DFT results

r2SCANh run on TiSn7O16 (Immm) finished: calculated band gap Eg = 3.3 eV
hybrid DFT (HSE06) run on La₂AgAuO₆ (C2/m, monoclinic) finished: calculated band gap Eg = 1.9 eV
G0W0 with spin-orbit coupling run on KSbO(OH)₄ (P1̄, triclinic) finished: calculated band gap Eg = 6.6 eV
hybrid DFT (HSE06) run on LaIrTe (F4̄3m, cubic) finished: calculated band gap Eg = 0.3 eV
DFT (r2SCAN) run on MoO3 (Pmc21) finished: calculated band gap Eg = 2.2 eV [observed: MoO3 (Pnma): band gap = 2.9 eV (direct)]
DD-r2SCANH with spin-orbit coupling run on ZnBe₂Se₃ (P3m1, trigonal) finished: calculated band gap Eg = 3.6 eV
hybrid DFT (HSE06) run on Na₄(CN)₂(CN₂) (I4̄2d, tetragonal) finished: calculated band gap Eg = 4.9 eV
G0W0 with spin-orbit coupling run on orthorhombic ZnSiN₂ finished: calculated band gap Eg = 5.2 eV
DFT (r2SCAN) run on Sc₄MgRu₅ (P4/mmm, tetragonal) finished: calculated band gap Eg = 0.0 eV
DFT (r2SCAN) run on Cu₃AlGeS₅ (Cc, monoclinic) finished: calculated band gap Eg = 0.8 eV
HSE06+D3 run on InAl4BiSb4 (R3m) finished: calculated band gap Eg = 1.3 eV
hybrid DFT (HSE06) run on Al₂O₃ (C2/m, monoclinic) finished: calculated band gap Eg = 6.5 eV [observed: band gap = 7.4 eV (θ)]
hybrid DFT (HSE06) run on Al2BiSb (I-42d) finished: calculated band gap Eg = 1.3 eV
DD-r2SCANH with spin-orbit coupling run on ZnGe(BO3)2 (R-3) finished: calculated band gap Eg = 7.7 eV
QSGW run on HgV₂O₆ (C2/m, monoclinic) finished: calculated band gap Eg = 4.5 eV
hybrid DFT (HSE06) run on ZnGa2GeN4 (I-4) finished: calculated band gap Eg = 2.9 eV [observed: ZnGa2GeN4 (alloy, P63mc): band gap = 3.02 eV]
hybrid DFT (HSE06) run on La4Bi2Mn2O4Te (I4/mmm) finished: calculated band gap Eg = 1.0 eV
DD-r2SCANH with spin-orbit coupling run on Cs₂TiSnW₂O₈(AsO₄)₂ (Pm, monoclinic) finished: calculated band gap Eg = 6.4 eV
hybrid DFT (HSE06) run on Cs₇NaPb₈ (Pa3̄, cubic) finished: calculated band gap Eg = 1.4 eV
hybrid DFT (HSE06) run on spinel ZnGa2O4 (Fd-3m) finished: calculated band gap Eg = 4.4 eV
hybrid DFT (HSE06) run on HgAlSbTe (Pmn21) finished: calculated band gap Eg = 1.1 eV
hybrid DFT (HSE06) run on CaGa₃N₃ (R3m, rhombohedral) finished: calculated band gap Eg = 2.5 eV
hybrid DFT (HSE06) run on NOF₃ (Cc, monoclinic) finished: calculated band gap Eg = 7.5 eV
hybrid DFT (HSE06) run on NbO(PO₄) (P4/nmm, tetragonal) finished: calculated band gap Eg = 5.0 eV
G0W0 with spin-orbit coupling run on Sr(BrO₃)₂ (P2₁, monoclinic) finished: calculated band gap Eg = 7.0 eV
r2SCAN+rVV10 run on B-V₂O₅ (C2/c, monoclinic) finished: calculated band gap Eg = 1.6 eV [observed: V2O5 (orthorhombic Pmmn): optical gap = 2.08 eV (powder, 300 K, UV-vis diffuse reflectance)]
G0W0 with spin-orbit coupling run on Bi₂O₃ (Pccn, orthorhombic) finished: calculated band gap Eg = 3.5 eV [observed: Bi2O3 (phase not stated): band gap = 2.8 eV (n-type electrode)]
DD-r2SCANH with spin-orbit coupling run on Be₅Ga₂N₂S₅ (R3m, rhombohedral) finished: calculated band gap Eg = 2.5 eV
hybrid DFT (HSE06) run on Sr4Dy4AgCu2AuTe6Se6 (Pm) (remark: 4f levels left out) finished: calculated band gap Eg = 1.0 eV
hybrid DFT (HSE06) run on NiW2Se4Cl2 (P-3m1) finished: calculated band gap Eg = 1.4 eV
G0W0 with spin-orbit coupling run on Zn₄GaSbTe₄ (R3m, rhombohedral) finished: calculated band gap Eg = 1.6 eV
DFT (r2SCAN) run on Hf3Al3C5 (R3m) finished: calculated band gap Eg = 0.0 eV